First-principles data

The (11-20) surface of Ni2Al2Si [P-3m1] (no spin) was studied in r²SCAN, where its γ_surf equals 1.6 J/m2.
La8Ni3CoO16 [C2/m] was studied in r²SCAN (remark: the magnetic order is undecided), where its maximum magnetic moment on an individual atom equals 2.37 μ_B, its saturation magnetic polarisation J_s equals 0.03 T and its energy change from FM to the most stable non-FM ordering equals -172 meV per magnetic atom.
Within r²SCAN, the (100) face of Ba-Cu-Ga compound BaCuGa [C2/m] is found to have a γ_surf of 0.5 J/m2.
Within r²SCAN, the iron vanadium nitride FeV3N4 [P6_3/mmc] is found to have a shear elastic modulus of 217 GPa and a modulus of elasticity in tension of 520 GPa.
Within r²SCAN, alpha-HgCrO4 is found to have a shear elastic modulus of 15 GPa and a modulus of elasticity in tension of 38 GPa.
Within r²SCAN, the lithium platinum gallium silicide Li2Pt2Ga3Si [P-4m2] is found to have a bulk modulus B of 125 GPa.
BiSb2AsO6 [P-1] was studied in r²SCAN, where its shear elastic modulus equals 11 GPa and its modulus of elasticity in tension equals 27 GPa.
The (20-21) face of Ru-Ir-Zn compound RuIr2Zn9 [P6_3/mmc] was studied in r²SCAN, where its γ_surf equals 1.3 J/m2.
The (11-5) face of Pt-Zn compound Pt2Zn [P2/m] was studied in r²SCAN, where its work function Φ equals 5.2 eV.
Within HSE06, beta-MgMoO4 is found to have a theoretical direct gap E_g^dir of 5.43 eV, a theoretical band gap in the presence of spin-orbit coupling of 5.39 eV, a density of 3.79 g/cm^3 and a decomposition energy (negative if stable) of -27 meV per atom. In the lab, it shows an optical gap of 4.97 eV (the energy at which the edge's Urbach tails converge, from 100 to 500 K, by optical absorption, on a single crystal) and a band gap of 4.97 eV (single crystal, optical absorption edge).
Within r2SCAN+D4, Hg2OCl2 [P-1] is found to have an average volume per atom of 23 Å3/atom.
KAg3Hg2Ge2S8 [P-4] was studied in r²SCAN, where its net magnetic moment μ equals 0.0 Bohr magnetons per atom.
Within r²SCAN, Hf8Si8PSe3S4 [P4mm] is found to have an E_form of -1.1 eV/atom.
the rhodium tin sulfide Rh2Sn3S3 [R-3] was studied in r2SCAN+rVV10, where its E_form equals -0.7 eV/atom.
The (112) face of Ir-Cu-Zn compound IrCu2Zn5 [P4/mmm] was studied in r²SCAN, where its γ_surf equals 1.2 J/m2.
Within r2SCAN+rVV10, the lithium thorium telluride Li8ThTe6 [R-3] is found to have a theoretical direct gap E_g^dir of 2.82 eV.
Y2C electride [R-3m] was studied in r²SCAN, where its surface energy weighted by Wulff facet area fractions equals 0.98 J/m2, its flatness of the equilibrium crystal shape equals 1.32, its elongation of the equilibrium morphology equals 1 and its nanoparticle formation energy (size 5 nm) equals -0.223 eV/atom.
perovskite SrHfS3 [Pnma] was studied in r2SCAN+rVV10, where its E_form equals -2.1 eV/atom.
Within r²SCAN, the (100) face of iron ruthenium iridium germanide FeRuIrGe [P2_1/m] is found to have a work function Φ of 4.7 eV.
Within r²SCAN, the Ni-Pt-Al compound NiPt2Al3 [P-3m1] is found to have a bulk modulus B of 187 GPa.
Within r²SCAN, an isolated Cu solute atom in SrZr2CN2 [R-3m] is found to have an enthalpy of dissolution per Cu atom of 2.32 eV, an enthalpy of solution of Cu at saturation of 2.47 eV, a change in crystal volume on incorporating a single copper impurity of 11.2 Å^3 and a heat of solution at saturation minus that from the element of 0.15 eV.
Within HSE06, HfSe2Cl2 [C2/m] is found to have a theoretical direct gap E_g^dir of 1.69 eV and a theoretical band gap in the presence of spin-orbit coupling of 1.58 eV.
Ta2Te3Se [Cm] was studied in r2SCAN+D4, where its theoretical band gap E_g equals 0.0 eV.
Within HSE06, the lithium barium oxide Li2BaO2 [P4/mbm] is found to have an average volume per atom of 14 Å3/atom.